InSnSb (space group P3m1), Mg substituting for In, 1 in 9 / r2SCAN / cell parameter a 4.316 angstrom / lattice constant c 5.483 angstrom / average nearest-neighbor distance at the 6-coordinate dopant site 3.138 angstrom / relative change in mean atomic volume -0.614 %
HfTa2NbN4 (space group P3m1) / r2SCAN / cell parameter a 2.992 angstrom / lattice constant c 11.17 angstrom
trirutile Ta2VO6, Hf-for-vanadium substitution, 1 in 4 / r2SCAN (remark: not the ground state) / cell parameter a 4.779 angstrom / lattice constant c 9.163 angstrom / average nearest-neighbor distance at the 6-coordinate dopant site 2.084 angstrom / relative change in mean atomic volume 0.893 %
Ga3Al5As7Sb (space group Cm), Hg substituting for Ga (site 2 of 3), 1 in 6 / r2SCAN / cell parameter a 13.57 angstrom / length of lattice vector b 4.025 angstrom / lattice constant c 14.19 angstrom / average nearest-neighbor distance at the 4-coordinate dopant site 2.616 angstrom / relative change in mean atomic volume 1.179 %
HfGeO4 (space group C2/c), B substituting for Ge, 1 in 4 / r2SCAN / cell parameter a 6.761 angstrom / length of lattice vector b 10.46 angstrom / lattice constant c 4.780 angstrom / average nearest-neighbor distance at the 4-coordinate dopant site 1.527 angstrom / relative change in mean atomic volume -3.205 %
La2AgCu3Al4 (space group P-4m2) / r2SCAN / cell parameter a 4.305 angstrom / lattice constant c 10.43 angstrom
RbO3I (space group R3m) / r2SCAN / cell parameter a 6.389 angstrom / lattice constant c 7.874 angstrom; vs observed: a = 6.413 Å
TiRh4Zn2Al (space group P4/mmm) / r2SCAN / cell parameter a 4.232 angstrom / lattice constant c 6.030 angstrom
HfTaTi2Se8 (space group C2/m) / r2SCAN+D3(BJ) / cell parameter a 12.27 angstrom / length of lattice vector b 7.173 angstrom / lattice constant c 8.708 angstrom / mass density 6.623 g/cm3 / nearest-neighbor distance averaged over all atoms 2.574 angstrom / β (conventional cell) 134.6 degrees
beryllium diphosphide (BeP2) (space group P21/c) / HSE06 / cell parameter a 8.174 angstrom / length of lattice vector b 6.868 angstrom / lattice constant c 7.062 angstrom / mass density 2.435 g/cm3 / nearest-neighbor distance averaged over all atoms 2.144 angstrom / β (conventional cell) 102.5 degrees; vs observed: BeP2 (phase not stated): density = 2.49 g/cm³
Sr4GaSi3 (space group Pmm2), Al-for-Si substitution (site 1 of 3), 1 in 12 / r2SCAN / cell parameter a 4.163 angstrom / length of lattice vector b 4.789 angstrom / lattice constant c 11.61 angstrom / average nearest-neighbor distance at the 2-coordinate dopant site 2.590 angstrom / relative change in mean atomic volume 1.235 %
Mg8Al15Ge (space group C2) / r2SCAN / cell parameter a 5.929 angstrom / length of lattice vector b 24.47 angstrom / lattice constant c 5.924 angstrom
Bi2Si3O9 (space group P63/m), Sr-for-Bi substitution, 1 in 4 / HSE06 / cell parameter a 6.782 angstrom / lattice constant c 9.857 angstrom / average nearest-neighbor distance at the 3-coordinate dopant site 2.493 angstrom / relative change in mean atomic volume -0.127 %
YSc4O (space group Cmcm) / r2SCAN / cell parameter a 5.040 angstrom / length of lattice vector b 15.64 angstrom / lattice constant c 6.417 angstrom
Hf3RhCo2 (space group Cmmm) / r2SCAN / cell parameter a 4.491 angstrom / length of lattice vector b 13.39 angstrom / lattice constant c 3.172 angstrom / mass density 13.16 g/cm3 / nearest-neighbor distance averaged over all atoms 2.706 angstrom / shortest interatomic contact 2.688 angstrom
TiTaC2 (space group R-3m), Mn substituting for Ta (site 1 of 2), 25% Mn / PBEsol / cell parameter a 3.077 angstrom / lattice constant c 59.13 angstrom / average nearest-neighbor distance at the 6-coordinate dopant site 2.068 angstrom / relative change in mean atomic volume -3.379 %
CaCoSi (space group P4/nmm), Au-for-Co substitution, 1 in 8 / r2SCAN / cell parameter a 3.892 angstrom / lattice constant c 7.546 angstrom / average nearest-neighbor distance at the 4-coordinate dopant site 2.481 angstrom / relative change in mean atomic volume -0.498 %
Cd3Se2Te (space group Imm2), S-for-Se substitution, 1 in 10 / r2SCAN / cell parameter a 4.429 angstrom / length of lattice vector b 13.28 angstrom / lattice constant c 6.241 angstrom / average nearest-neighbor distance at the 4-coordinate dopant site 2.571 angstrom / relative change in mean atomic volume -0.831 %
InGa3TeSe3 (space group P3m1), I-for-Te substitution, 1 in 4 / r2SCAN+D3(BJ) / cell parameter a 3.913 angstrom / lattice constant c 16.51 angstrom / average nearest-neighbor distance at the 3-coordinate dopant site 2.782 angstrom / relative change in mean atomic volume -0.171 %
Mg5HfAu6 (space group P-1) / r2SCAN / cell parameter a 4.669 angstrom / length of lattice vector b 6.601 angstrom / lattice constant c 8.081 angstrom
strontium tellurite (SrTeO3) (space group P21/c) / r2SCAN / cell parameter a 6.795 angstrom / length of lattice vector b 7.237 angstrom / lattice constant c 8.715 angstrom; vs observed: a = 6.776, b = 7.219, c = 8.677 Å (293 K, powder X-ray diffraction, on the paper's own axes)
BeS (space group P42/mnm) / HSE06 / cell parameter a 5.891 angstrom / lattice constant c 3.447 angstrom / mass density 2.281 g/cm3 / nearest-neighbor distance averaged over all atoms 2.081 angstrom / average distance d_avg from S to the 4 nearest atoms 2.103 angstrom; vs observed: BeS (ZnS type, F-43m): density = 2.36 g/cm³
MnFeAl2, thin (110)-oriented layer, about 8 Å thick / PBEsol / cell parameter a 4.061 angstrom / length of lattice vector b 5.834 angstrom / nearest-neighbor distance averaged over all atoms 2.469 angstrom / distance between the outermost atomic planes 6.593 angstrom
Mn5Si3-type Y5Si3, Cd-for-Si substitution, 16.7% Cd / r2SCAN / cell parameter a 8.519 angstrom / lattice constant c 6.468 angstrom / average nearest-neighbor distance at the 11-coordinate dopant site 3.271 angstrom / relative change in mean atomic volume 2.864 %
Sc5HfCu4 (space group P4/mmm), Ta-for-Hf substitution, 1 in 4 / r2SCAN / cell parameter a 3.204 angstrom / lattice constant c 17.58 angstrom / average nearest-neighbor distance at the 12-coordinate dopant site 3.163 angstrom / relative change in mean atomic volume -0.938 %
Pt2B (space group P63/mmc) / r2SCAN / cell parameter a 2.925 angstrom / lattice constant c 10.35 angstrom
barium metatantalate (BaTa2O6) (space group C2/m), Mo-for-Ta substitution, 1 in 12 / HSE06 / cell parameter a 9.951 angstrom / length of lattice vector b 3.913 angstrom / lattice constant c 7.855 angstrom / average nearest-neighbor distance at the 6-coordinate dopant site 1.989 angstrom / relative change in mean atomic volume -0.319 %
AuIn8 (space group I4/mmm) / r2SCAN / cell parameter a 9.913 angstrom / lattice constant c 4.536 angstrom / mass density 8.312 g/cm3 / nearest-neighbor distance averaged over all atoms 3.178 angstrom / shortest interatomic contact 3.141 angstrom
Mn4CoNi15 (space group P4/mmm), Cu substituting for Mn (site 1 of 2), 12.5% Cu / r2SCAN / cell parameter a 3.534 angstrom / lattice constant c 17.66 angstrom / average nearest-neighbor distance at the 12-coordinate dopant site 2.495 angstrom / relative change in mean atomic volume -0.374 %
CoAg (space group P-3m1) / PBEsol / cell parameter a 2.689 angstrom / lattice constant c 8.756 angstrom
Ac2NOCl (space group P3m1), Br substituting for Cl, 1 in 9 / HSE06 / cell parameter a 4.219 angstrom / lattice constant c 7.625 angstrom / average nearest-neighbor distance at the 18-coordinate dopant site 3.777 angstrom / relative change in mean atomic volume 0.647 %
Hg2Zn4S5Se (space group P3m1) / r2SCAN / cell parameter a 3.944 angstrom / lattice constant c 19.69 angstrom